First-principles data

We ran HSE06 on La2HfZrO7 (space group Cm) (at 15 GPa) and found that its computed smallest direct gap is 4.778 eV.
We ran WC on orthorhombic Pd₂Ni₄AgAuSn₄ (space group Immm) and found that its density of states within about 0.4 eV of the Fermi level is 0.553 states/eV per atom.
We ran HSE06 on TaTi2Mo5 (space group I4/mmm) and found that its computed band gap is 0.00 eV.
When CoWF6 (space group R-3) is calculated with LDA (remark: doubtful: it relaxed to a cell whose proportions differ from the given one's by over 8%), the density of states within about 0.2 eV of the Fermi level is 0.709 states/eV per atom, the spin polarisation near the Fermi level is -100 % and the largest spin moment on one atom is 2.308 μB.
We ran r2SCAN+SOC on antiperovskite Sc3InN (space group Pm-3m) and found that its density of states within about 0.4 eV of the Fermi level is 0.461 states/eV per atom.
We ran PBEsol on orthorhombic CaPb₄S₅ (space group Immm) and found that its energy of formation is -0.89 eV/atom.
When Cs2HgSiSe4 (space group I-4) is calculated with PBEsol, the mean electron mass is 0.34 m_e.
When Mg2Cu2AsP (space group Imma) is calculated with LDA, the density of states within about 0.4 eV of the Fermi level is 0.078 states/eV per atom.
When tetragonal Cd₂ZnSeTe₂ (space group I4̄m2) is calculated with PET-MAD-S 1.6 (machine-learned potential), the elastic constant C44 is 25.37 GPa, the Poisson's ratio (Hill average) is 0.315, the longitudinal speed of sound in a polycrystal is 3.488 km/s, the transverse speed of sound in a polycrystal is 1.812 km/s and the elastic Debye temperature is 192.7 K.
We ran HISS on BaGeF4 (space group Amm2) and found that its computed smallest direct gap is 6.647 eV.
When tetragonal Ir₈PdPt (space group P4/m) is calculated with r2SCAN, the density of states within about 0.2 eV of the Fermi level is 1.056 states/eV per atom.
We ran PBEsol on SrCuFeB2 (space group I-4m2) and found that its computed band gap is 0.00 eV.
When tetragonal MoRu₂Cu (space group I4/mmm) is calculated with LDA, the energy of formation is 0.15 eV/atom.
We ran PBEsol on monoclinic bismuth dioxide (BiO₂) (space group C2/c) (uniaxial strain ∥ [100]: -0.8%) and found that its computed smallest direct gap is 1.326 eV. In experiments on unstrained BiO2 (C2/c), the optical gap is 2.0 eV (at an unstated temperature).
We ran SevenNet-l3i5 (machine-learned potential) on tetragonal ZrRuAg₂ (space group I4/mmm) and found that its shear modulus (Hill average) is 34.79 GPa, its Young's modulus (Hill average) is 95.91 GPa, its elastic constant C11 is 181.9 GPa, its elastic constant C12 is 162.2 GPa, its elastic constant C13 is 88.99 GPa and its elastic constant C33 is 166.2 GPa.
We ran r2SCAN on tetragonal BaAuAgGe₂ (space group I4̄m2) and found that its lattice constant a is 4.632 Å, its lattice constant c is 10.64 Å, its density is 8.544 g/cm³ and its mean distance to the nearest neighbour is 2.809 Å.